{"formula": "tetragonal LaZnPO", "sg": "P4/nmm", "xc": "r²SCAN", "modulus of elasticity in shear [GPa]": 45, "Young's modulus of elasticity [GPa]": 113}
{"formula": "tetragonal Sr₂AlSi₂O₆N", "sg": "P4̄2₁m", "xc": "r2SCAN+rVV10", "cell volume per atom [A^3/atom]": 13.2}
{"formula": "B1 AlN (100) surface", "xc": "r²SCAN", "VBM depth below vacuum [eV]": 4.86, "observed": "AlN (P63mc): ionisation energy = 9.5 eV (air-exposed epitaxial film, unchanged after sputter and anneal, synchrotron ARUPS)"}
{"formula": "trigonal CuScHf₂N₄", "sg": "P3̄m1", "xc": "r²SCAN", "net magnetic moment μ [Bohr magnetons per atom]": 0.00}
{"formula": "orthorhombic EuB₂O₄ (010) surface", "sg": "Pccn", "xc": "r²SCAN", "surface energy γ [J m⁻²]": 0.39}
{"formula": "tetragonal ZrTaIr₂SnSb", "sg": "P4̄m2", "xc": "r²SCAN", "optical dielectric constant calculated with r2SCAN": 15.63}
{"formula": "monoclinic LiB₂₀N₂₀", "sg": "P2/m", "xc": "r2SCAN+D4", "theoretical density [g/cm³]": 2.41, "energy relative to competing phases [meV/atom]": 36, "DOS at the Fermi level [per eV per atom]": 0.02}
{"formula": "tetragonal Cd₁₀TiGe₄S₂₀", "sg": "I4̄", "xc": "HSE06+D3", "net magnetic moment μ [Bohr magnetons per atom]": 0.00}
{"formula": "tetragonal Cu₃FeS₄", "sg": "I4̄2m", "xc": "r2SCAN+rVV10", "modulus of elasticity in shear [GPa]": 21, "Young's modulus of elasticity [GPa]": 58}
{"formula": "hexagonal Zn₃Ga₂N₄", "sg": "P6₃/mmc", "xc": "r²SCAN", "formation energy per atom [eV atom⁻¹]": -0.23}
{"formula": "KW2O4F5", "sg": "I-42m", "xc": "HSE06+D3", "formation energy per atom [eV atom⁻¹]": -2.48}
{"formula": "orthorhombic MoTeSe", "sg": "Pnnm", "xc": "r2SCAN+rVV10", "calculated electronic band gap [eV]": 0.88}
{"formula": "beta-NaVO₃", "xc": "HSE06", "calculated electronic band gap [eV]": 4.69, "observed": "NaVO3 (C2/c): band gap = 3.1 eV (powder, 295 K, diffuse reflectance)"}
{"formula": "rhombohedral Rb₅AgP₂", "sg": "R3̄m", "xc": "r²SCAN", "net magnetic moment μ [Bohr magnetons per atom]": 0.00}
{"formula": "cubic CrSe₂", "sg": "Fd3̄m", "xc": "HSE06", "calculated electronic band gap [eV]": 0.00, "observed": "CrSe2 (1H (trigonal prismatic) monolayer, P63/mmc): band gap = 0.75 eV (monolayer, film, nanostructure, scanning tunneling spectroscopy)"}
{"formula": "tetragonal La₂ZnO₄", "sg": "P4₂/ncm", "xc": "HSE06", "cell volume per atom [A^3/atom]": 14.1}
{"formula": "hexagonal Y₅Ge₃", "sg": "P6₃/mcm", "xc": "r²SCAN", "formation energy per atom [eV atom⁻¹]": -0.93, "observed": "formation enthalpy = -719 kJ/mol (give or take 0.052, at 298 K)"}
{"formula": "tetragonal NbNi₄Bi", "sg": "P4/nmm", "xc": "r²SCAN", "K0 [GPa]": 72}
{"formula": "rhombohedral ordered Ga₀.₅Al₀.₅BO₃", "sg": "R3̄", "xc": "HSE06", "calculated smallest direct gap [eV]": 7.02, "calculated band gap in the presence of spin-orbit coupling [eV]": 7.01}
{"formula": "rhombohedral SrMn₁₅S₁₆", "sg": "R3̄m", "xc": "HSE06", "net magnetic moment μ [Bohr magnetons per atom]": 0.16}
{"formula": "W42Tc6Si11", "sg": "Pm", "xc": "r²SCAN", "formation energy per atom [eV atom⁻¹]": -0.14}
{"formula": "orthorhombic Sr₂WO₅", "sg": "Pnma", "xc": "r2SCANh", "formation energy per atom [eV atom⁻¹]": -2.94}
{"formula": "monoclinic LiAl₇O₂N₆", "sg": "P2/m", "xc": "PBEsol", "K0 [GPa]": 162}
{"formula": "monoclinic SrPbSiO₅", "sg": "C2/c", "xc": "r²SCAN", "net magnetic moment μ [Bohr magnetons per atom]": 0.00}
{"formula": "orthorhombic CuAsS₂", "sg": "Pnma", "xc": "HSE06", "calculated electronic band gap [eV]": 1.17}
{"formula": "TaMoN2", "sg": "P3m1", "case": "(11-20) surface", "xc": "r²SCAN", "work function [eV]": 4.58}
{"formula": "tetragonal Sc₂Pt₂SnTe", "sg": "P4̄m2", "xc": "r2SCAN+rVV10", "theoretical density [g/cm³]": 9.41, "energy relative to competing phases [meV/atom]": -1, "atomization energy per atom [eV atom⁻¹]": 5.64}
{"formula": "monoclinic Li₂CdGeO₄", "sg": "P2₁", "xc": "HSEsol", "formation energy per atom [eV atom⁻¹]": -1.84}
{"formula": "monoclinic CsRbAg₂PdTe₃", "sg": "P2₁/m", "xc": "r²SCAN", "modulus of elasticity in shear [GPa]": 9, "Young's modulus of elasticity [GPa]": 25}
{"formula": "tetragonal ordered In₀.₈Ga₀.₂As", "sg": "I4̄", "xc": "r2SCAN+rVV10", "formation energy per atom [eV atom⁻¹]": -0.37}
{"formula": "Ti₂V₂AlC₃ MAX phase", "xc": "r²SCAN", "formation energy per atom [eV atom⁻¹]": -0.79}
{"formula": "rhombohedral Ho₃Pt₂ (101̄1) surface", "sg": "R3̄", "xc": "r²SCAN", "surface energy γ [J m⁻²]": 1.07}